First-principles data

Q: What does PBE+D3(BJ) give for ZrTiS6 (space group Pm)?
A: The lattice parameter along the a axis is 4.995 Å, the lattice parameter b is 3.493 Å, the cell parameter along the c axis is 8.772 Å, the ρ_calc is 3.623 g/cm³, the average nearest-neighbour interatomic distance is 2.300 Å and the angle between the a and c axes of the conventional cell is 97.01 °.

Task: estimate the GGA-PBE result for Si substituting for Ga in CsCl-type IrGa (space group Pm-3m) (1 in 16) (remark: doubtful: it includes the strain energy of another functional's geometry).
Answer: energy of substitution 0.2 eV

Q: What does r²SCAN give for Hf on the Y site (HfY) in scheelite-type yttrium arsenate (space group No. 88) (1 out of 4)?
A: The lattice parameter along the a axis is 4.989 Å, the cell parameter along the c axis is 11.05 Å, the average distance from the dopant site to its 8 nearest neighbors is 2.229 Å and the lattice volume change on a per-atom basis is -2.147 %.

Task: estimate the MACE-MPA-0+D3(BJ) (machine-learned potential) result for hexagonal perovskite rubidium nickel chloride (remark: not the ground state).
Answer: modulus of rigidity (Hill average) 9.98 GPa, VRH Young's modulus 25.98 GPa, elastic tensor component C11 37.11 GPa, elastic tensor component C12 12.67 GPa, elastic tensor component C13 10.03 GPa and elastic tensor component C33 59.03 GPa
As measured, RbNiCl3 (P63/mmc) has a C11 of 37.1 GPa (295 K, Brillouin scattering) and a C33 of 54.2 GPa (at room temperature, by Brillouin scattering).

Q: What does GGA-PBEsol give for tetragonal HfNi2Si2 (space group No. 139)?
A: The lattice parameter along the a axis is 3.710 Å and the cell parameter along the c axis is 9.602 Å.

Q: What does GGA-PBEsol give for rhombohedral AgAu4CuSn6 (space group No. 146)?
A: The mean atomic volume is 22 Å^3/atom.

Task: estimate the HSE06@PBE result for trigonal Al5InN6 (space group No. 157).
Answer: calculated smallest direct gap 4.177 eV

Q: What does r²SCAN give for Zr on the Ti site (ZrTi) in orthorhombic TiNbSi4 (space group No. 22) (dopant: Zr, 25%)?
A: The DOS within ~0.4 eV of EF is 0.263 states/eV per atom.